[PET-MAD-S 1.6 (machine-learned potential)] zinc-blende InP, uniaxial strain ε = +0.75% along [001]: mean lattice thermal conductivity at 300 K = 72.80 W/(m K), lattice thermal conductivity across the c axis at 300 K = 71.69 W/(m K), lattice thermal conductivity along the c axis at 300 K = 75.00 W/(m K), mean lattice thermal conductivity at 300 K with a single isotope of each element = 73.50 W/(m K) [expt.: InP (zincblende, F-43m): thermal conductivity = 0.67 W/(cm K) (300 K, n-type, 7e15 to 2e17 cm-3, macrocrystalline); unstrained InP (F-43m): thermal conductivity = 68 W/(m K) (300 K, handbook value)]
[PET-OMAD-S (machine-learned potential)] wurtzite ZnS (P63mc), -0.75% biaxial strain in the (0001) plane: mean lattice thermal conductivity at 300 K = 41.76 W/(m K), lattice thermal conductivity across the c axis at 300 K = 41.62 W/(m K), lattice thermal conductivity along the c axis at 300 K = 42.05 W/(m K), mean lattice thermal conductivity at 300 K with a single isotope of each element = 47.65 W/(m K) [expt.: unstrained ZnS (phase not stated): thermal conductivity = 27 W/(m K) (grade ZnS(m)), thermal conductivity = 27 W/(m K) (polycrystal, CVD, multispectral grade); unstrained ZnS (wurtzite, P63mc): thermal conductivity = 27 W/(m K) (in the basal plane)]
[PET-OMat-S (machine-learned potential)] B6P (R-3m), biaxial ε∥ = +2.4%, (0001) plane: mean lattice thermal conductivity at 300 K = 140.2 W/(m K), lattice thermal conductivity across the c axis at 300 K = 146.5 W/(m K), lattice thermal conductivity along the c axis at 300 K = 127.6 W/(m K), mean lattice thermal conductivity at 300 K with a single isotope of each element = 155.2 W/(m K) [expt.: unstrained B6P (rhombohedral, R-3m): thermal conductivity = 0.38 W/(cm K); unstrained B6P (boron carbide type, R-3m): thermal conductivity = 38 W/(m K) (polycrystal, 300 K)]
[PET-OMAD-S (machine-learned potential)] ZrPdSi (F-43m): mean lattice thermal conductivity at 300 K = 26.96 W/(m K), mean lattice thermal conductivity at 300 K with a single isotope of each element = 28.11 W/(m K)
[PET-OMat-S (machine-learned potential)] rock-salt SrSe (Fm-3m), biaxial ε∥ = -1.5%, (001) plane: mean lattice thermal conductivity at 300 K = 14.02 W/(m K), lattice thermal conductivity across the c axis at 300 K = 15.34 W/(m K), lattice thermal conductivity along the c axis at 300 K = 11.39 W/(m K), mean lattice thermal conductivity at 300 K with a single isotope of each element = 14.88 W/(m K)
[PET-OMat-S (machine-learned potential)] In2AlN3 (I-4m2), +3.6% uniaxial strain along [001]: mean lattice thermal conductivity at 300 K = 61.84 W/(m K), lattice thermal conductivity across the c axis at 300 K = 70.94 W/(m K), mean lattice thermal conductivity at 300 K with a single isotope of each element = 62.32 W/(m K)
[PET-OMAD-S (machine-learned potential)] 3C-SiC, uniaxial strain ε = -1% along [001]: mean lattice thermal conductivity at 300 K = 488.1 W/(m K), lattice thermal conductivity across the c axis at 300 K = 496.1 W/(m K), lattice thermal conductivity along the c axis at 300 K = 472.2 W/(m K), mean lattice thermal conductivity at 300 K with a single isotope of each element = 570.0 W/(m K) [expt.: unstrained SiC (β (3C), F-43m): thermal conductivity = 490 W/(m K) (single crystal, 300 K); unstrained SiC (β (cubic, 3C), F-43m): thermal conductivity = 5 W/(cm K), or 500 W/(m K); unstrained SiC (β, F-43m): thermal conductivity = 4.9 W/(cm K)]
[PET-OMat-S (machine-learned potential)] InAl2N3 (I-4m2): mean lattice thermal conductivity at 300 K = 83.32 W/(m K), lattice thermal conductivity across the c axis at 300 K = 101.6 W/(m K), mean lattice thermal conductivity at 300 K with a single isotope of each element = 83.81 W/(m K)
[PET-OMat-S+D3(BJ) (machine-learned potential)] AgAlO2 (P63/mmc): mean lattice thermal conductivity at 300 K = 44.33 W/(m K), lattice thermal conductivity across the c axis at 300 K = 47.75 W/(m K), lattice thermal conductivity along the c axis at 300 K = 37.51 W/(m K), mean lattice thermal conductivity at 300 K with a single isotope of each element = 45.02 W/(m K)
[PET-MAD-S 1.6 (machine-learned potential)] Cd2SSe (P-4m2), +1% uniaxial strain along [001]: mean lattice thermal conductivity at 300 K = 9.431 W/(m K), lattice thermal conductivity across the c axis at 300 K = 9.289 W/(m K), lattice thermal conductivity along the c axis at 300 K = 9.715 W/(m K), mean lattice thermal conductivity at 300 K with a single isotope of each element = 9.736 W/(m K)
[PET-OMat-S+D3(BJ) (machine-learned potential)] hexagonal La2O2S: mean lattice thermal conductivity at 300 K = 10.90 W/(m K), lattice thermal conductivity across the c axis at 300 K = 12.05 W/(m K), lattice thermal conductivity along the c axis at 300 K = 8.611 W/(m K), mean lattice thermal conductivity at 300 K with a single isotope of each element = 10.92 W/(m K) [expt.: thermal conductivity = 0.05 W/(cm K) (hexagonal, single crystal)]
[PET-OMAD-S (machine-learned potential)] spinel CdAl2S4: mean lattice thermal conductivity at 300 K = 7.057 W/(m K), mean lattice thermal conductivity at 300 K with a single isotope of each element = 7.139 W/(m K)
[PET-OMat-S (machine-learned potential)] rock-salt BaSe (Fm-3m), uniaxial strain ε = -3% along [111]: mean lattice thermal conductivity at 300 K = 6.825 W/(m K), lattice thermal conductivity across the c axis at 300 K = 6.750 W/(m K), lattice thermal conductivity along the c axis at 300 K = 6.974 W/(m K), mean lattice thermal conductivity at 300 K with a single isotope of each element = 6.968 W/(m K)
[GGA-PBEsol] zinc-blende AlP: mean lattice thermal conductivity at 300 K = 84.28 W/(m K), mean lattice thermal conductivity at 300 K with a single isotope of each element = 84.28 W/(m K) [expt.: thermal conductivity = 90 W/(m K) (300 K)]
[PET-OMat-S+D3(BJ) (machine-learned potential)] 3R-CuAlO2, at 16 GPa: mean lattice thermal conductivity at 300 K = 80.88 W/(m K), lattice thermal conductivity across the c axis at 300 K = 81.31 W/(m K), lattice thermal conductivity along the c axis at 300 K = 80.01 W/(m K), mean lattice thermal conductivity at 300 K with a single isotope of each element = 82.32 W/(m K) [expt.: CuAlO2 (delafossite, R-3m) at ambient pressure: thermal conductivity = 3.5 W/(m K) (298 K), thermal conductivity = 3.5 W/(m K) (298 K, bulk material)]
[GGA-PBEsol] zinc-blende GaP (F-43m), +1.6% biaxial strain in the (001) plane: mean lattice thermal conductivity at 300 K = 94.54 W/(m K), lattice thermal conductivity across the c axis at 300 K = 96.29 W/(m K), lattice thermal conductivity along the c axis at 300 K = 91.05 W/(m K), mean lattice thermal conductivity at 300 K with a single isotope of each element = 104.0 W/(m K) [expt.: GaP (F-43m): thermal conductivity = 0.77 W/(cm K) (300 K, n-type); unstrained GaP (cubic, F-43m): thermal conductivity = 75.2 W/(m K) (298 K)]